Computed values

We ran PET-OMat-S (machine-learned potential) on Cu₃CoTi₄ (Pmm2, #25) and found that its volume is 14 Å³ per atom. When C₄H₆N₆O₃ (C2/c, #15) (+1.2% biaxial strain in the (001) plane) is calculated with r2SCAN (remark: doubtful), the hole mass (harmonic mean over directions) is 4.719 m_e. We ran PBEsol+DMFT on Re3Co (P63/mmc) and found that its largest lasting moment of a d shell in the paramagnet is 0.202 μB, its largest instantaneous moment of a d shell is 1.462 μB and its mass enhancement of the quasiparticles is 1.175. We ran PBEsol on Ag₂Pd₅Te (I4mm, #107) (+2.4% uniaxial strain along [001]) and found that its density of states within about 0.2 eV of the Fermi level is 0.513 states/eV per atom, its energy relative to the unstrained cell is 1.931 meV/atom and its uniaxial stress, positive in tension is 1.425 GPa. When Ga₂V₁₂SiGe (Fm3̄, #202) is calculated with r2SCAN, the volume is 13 Å³ per atom. When Zr₂Pr₂O₅S₂ (I4/mmm, #139) is calculated with MACE-MPA-0 (machine-learned potential), the energy of formation is -3.1 eV per atom. We ran PBEsol on HgZn₂S₃ (P1, #1) and found that its hole mass (harmonic mean over directions) is 0.550 m_e. We ran AM05 on Mg2Hg3ZnS6 (P3m1) (at 2 GPa) and found that its hole mass (harmonic mean over directions) is 0.352 m_e. When SnZnO₃ (R32, #155) is calculated with PBEsol, the volume is 11 Å³ per atom. When Pd₅FeSb (P4/mmm, #123) is calculated with mBEEF, the density of states within about 0.4 eV of the Fermi level is 0.387 states/eV per atom and the largest spin moment on one atom is 3.595 μB. We ran PBEsol on Ga2Se2Te (I41md) (+0.5% biaxial strain in the (100) plane) and found that its hole mass (harmonic mean over directions) is 0.390 m_e, its energy relative to the unstrained cell is 0.113 meV/atom and its mean in-plane stress, positive in tension is 0.253 GPa. We ran PBEsol on SnIn₃Au₈ (R3m, #160) and found that its density of states within about 0.4 eV of the Fermi level is 0.417 states/eV per atom. When Al₄Ga₃InN₂P₆ (Cm, #8) (+1.2% shear strain between [100] and [010]) is calculated with MACE-MPA-0+D3(BJ) (machine-learned potential), the energy relative to the unstrained cell is 0.254 meV/atom and the shear stress is 0.365 GPa. We ran PBEsol on AlNb₄GeC₂ (P6̄m2, #187) (remark: without LO-TO splitting) and found that its top optical phonon is 640 cm⁻¹. When Zn₂HgMg₂S₅ (I4̄m2, #119) (on the lattice of Mg2HgZn2Se5) is calculated with r2SCAN-L, the mean electron mass is 0.21 electron masses. Experiment gives unstrained Fe (Im-3m) a volume of 11.84 Å³/atom (diffraction). When hcp Fe (P63/mmc) (+1% uniaxial strain along [1-100]) is calculated with r2SCAN, the volume is 10 Å³ per atom.